Calculated properties

Task: estimate the GFN1-xTB (tight binding) result for Bi2Te3 (space group #164) (under biaxial strain of +2% in the (0001) plane).
Answer: volume 30.7 Å³ per atom
In experiments on unstrained Bi2Te3 (R-3m), the volume is 33.95 Å³/atom (diffraction).

Q: What does PET-OMat-S (machine-learned potential) give for Hf3Rh (space group Cmcm) (on the lattice of Ti3Rh)?
A: The shear modulus (Hill average) is 52.29 GPa, the Young's modulus (Hill average) is 147.4 GPa, the Poisson's ratio (Hill average) is 0.410, the longitudinal speed of sound in a polycrystal is 4.518 km/s, the transverse speed of sound in a polycrystal is 1.767 km/s and the elastic Debye temperature is 237.5 K.

Q: What does PET-MAD-S 1.6 (machine-learned potential) give for wurtzite-kesterite Ag2ZnSiS4 (under 1.5 GPa pressure)?
A: The volume is 20.4 Å³ per atom.

Q: What does DFT-PBEsol give for a sheet of FeOCl (remark: not the ground state)?
A: The net moment is 1.29 μB per atom.

Task: estimate the DFT-PBEsol result for Ni9InSn2 (space group #123).
Answer: volume 12.4 Å³ per atom

Task: estimate the SevenNet-l3i5 (machine-learned potential) result for Zr3TaAl2C2 (space group #164).
Answer: lowest optical phonon at the zone centre (negative if imaginary) 33.87 cm⁻¹

Task: estimate the DFT-HSE06 result for NaP3O8 (space group C2/m) (-1% uniaxial strain along [001]).
Answer: theoretical band gap 6.81 eV

Task: estimate the DFT-HSE06 result for Mg3Hg3Se4Te2 (space group #156).
Answer: energy of formation -0.77 eV per atom

Task: estimate the PET-OMat-S (machine-learned potential) result for MgBeGe2P4 (space group #82).
Answer: bulk modulus 71 GPa

Task: estimate the DFT (LDA) result for Sr2Mo2CP2 (space group #12) (under biaxial strain of -1% in the (100) plane).
Answer: theoretical band gap 0.00 eV

Task: estimate the MACE-MPA-0 (machine-learned potential) result for Mg2ZrNi4Ge (space group P4/mmm).
Answer: lowest optical phonon at the zone centre (negative if imaginary) 81.02 cm⁻¹

Q: What does TASK give for PbCO3 (space group Pmmn) (remark: doubtful)?
A: The hole mass (harmonic mean over directions) is 2.980 m_e.

Q: What does BEEF-vdW give for UPt2Sn (space group #194) (under biaxial strain of +0.8% in the (0001) plane)?
A: The net moment is 0.58 μB per atom.

Task: estimate the DFT-HSE06 result for Ru7Ni (space group #47) (remark: doubtful: it includes the strain energy of another functional's geometry).
Answer: energy of formation 0.20 eV per atom

Q: What does PBEsol0 give for Cu2CdGeTe4 (space group #5) (remark: doubtful: it includes the strain energy of another functional's geometry)?
A: The energy relative to the I-42m order is 18.23 meV/atom.

Task: estimate the DFT-PBEsol result for CaIrO3 (space group #182) (under biaxial strain of +1.5% in the (0001) plane) (remark: doubtful).
Answer: energy relative to the unstrained cell 3.456 meV/atom

Q: What does HSEsol give for Ti2WAl2 (space group #12) (under 5 GPa pressure)?
A: The density of states within about 0.2 eV of the Fermi level is 0.463 states/eV per atom.

Task: estimate the DFT-r2SCAN result for Ga4AlSb5 (space group #8) (+1.5% axial strain in the [0001] direction).
Answer: longest distance from Ga to its first shell of neighbours 2.683 Å and mean transverse strain -0.265 %

Task: estimate the DFT-PBEsol result for K2PuCl6 (space group #164).
Answer: net moment 0.44 μB per atom

Task: estimate the DFT-r2SCAN result for LuWN3 (space group #12).
Answer: energy of formation -1.16 eV per atom

Task: estimate the vdW-DF result for rock-salt ScN (space group Fm-3m).
Answer: volume 11.8 Å³ per atom
Experimentally, ScN (Fm-3m) has a volume of 10.94 Å³/atom (diffraction).

Q: What does DFT-r2SCAN give for TiFe2Si (space group Fm-3m)?
A: The density is 6.915 g/cm³, the mean distance to the nearest neighbour is 2.446 Å, the lattice constant a is 5.649 Å and the mean distance from the Si site to its 8 nearest neighbours is 2.446 Å.
Experimentally, TiFe2Si (Fm-3m) has a = 5.72 Å (film, X-ray diffraction).

Q: What does DFT-r2SCAN give for Mo3Pt5 (space group #25) (+1.2% axial strain in the [100] direction)?
A: The lattice constant a is 3.996 Å, the lattice constant b is 5.478 Å, the lattice constant c is 5.617 Å, the density is 17.06 g/cm³, the mean distance to the nearest neighbour is 2.661 Å and the shortest distance from Pt to its first shell of neighbours is 2.685 Å.

Task: estimate the DFT-r2SCAN result for Zr2PtCo3Si4 (space group #115).
Answer: theoretical band gap 0.00 eV

Q: What does MACE-MPA-0 (machine-learned potential) give for InAlAsSb (space group #59)?
A: The energy of formation is 0.02 eV per atom.

Q: What does HSE03 give for Fe4PtPdNi2 (space group #65) (under 10 GPa pressure)?
A: The net moment is 1.80 μB per atom.

Task: estimate the DFT-r2SCAN result for Ni3AlGe2 (space group #123) (under 2.5 GPa pressure).
Answer: reflectance at 589 nm 47.80 %, refractive index at 589 nm 2.097, extinction coefficient at 589 nm 2.545, refractive index at 193 nm 1.677 and extinction coefficient at 193 nm 2.735

Task: estimate the TM result for Rb2MoWCl12 (space group R-3m).
Answer: spin polarisation near the Fermi level 75.15 % and largest spin moment on one atom 1.185 μB

Task: estimate the DFT-PBEsol result for MnNi10 (space group #12) (+2.4% axial strain in the [010] direction).
Answer: volume 10.6 Å³ per atom

Q: What does DFT-r2SCAN give for chalcopyrite AgAlSe2 (space group I-42d) (+1% biaxial strain in the (001) plane, other dimensions held)?
A: The theoretical smallest direct gap is 1.718 eV.
Experiment gives unstrained AgAlSe2 (I-42d) a band gap of 2.55 eV.

Q: What does DFT-r2SCAN give for Pt8Al (space group I4/mmm) (-3% uniaxial strain along [001])?
A: The volume is 15.0 Å³ per atom.

Task: estimate the DFT-r2SCAN result for Sc2Pt2Al (space group #71).
Answer: energy of formation -1.22 eV per atom